First-principles data

| formula | space group | system | functional | remark | result | expt. |
|---|---|---|---|---|---|---|
| GaAlP2 | P-4m2, no. 115 | 4.5 GPa | PET-MAD-S 1.6 (machine-learned potential) | - | volume 19.4 Å³/atom | - |
| Fe2RhNi | P4/mmm, no. 123 | - | PBE | - | density of states within about 0.2 eV of the Fermi level 1.032 states/eV per atom; spin polarisation near the Fermi level -73.88 %; largest spin moment on one atom 3.167 μB | - |
| Ga8P3As5 | P2 | -2.25% uniaxial strain along [100], other dimensions held | CHGNet 0.3.0 (machine-learned potential) | - | energy relative to the unstrained cell 2.511 meV/atom; uniaxial stress, positive in tension -1.519 GPa | - |
| hcp Al | P63/mmc, no. 194 | initially HCP | LDA (VWN) | - | density of states within about 0.2 eV of the Fermi level 0.433 states/eV per atom | - |
| GeP | - | isolated sheet, ε_biax = -2.4% in plane | GLLB-SC | doubtful | mean electron mass 0.90 m_e | - |
| Fe3TlSe3 | P63/m | - | PBE | - | volume 20.8 Å³/atom | - |
| LiGdOS | P4/nmm, no. 129 | - | MACE-MPA-0 (machine-learned potential) | without LO-TO splitting | top optical phonon 545 cm-1 | - |
| wurtzite CdS | P63mc, no. 186 | +2% [11-20] uniaxial strain | Stillinger-Weber (force field) | - | volume 25.1 Å³/atom | unstrained CdS (P63mc): volume 25.12 Å³/atom (diffraction) |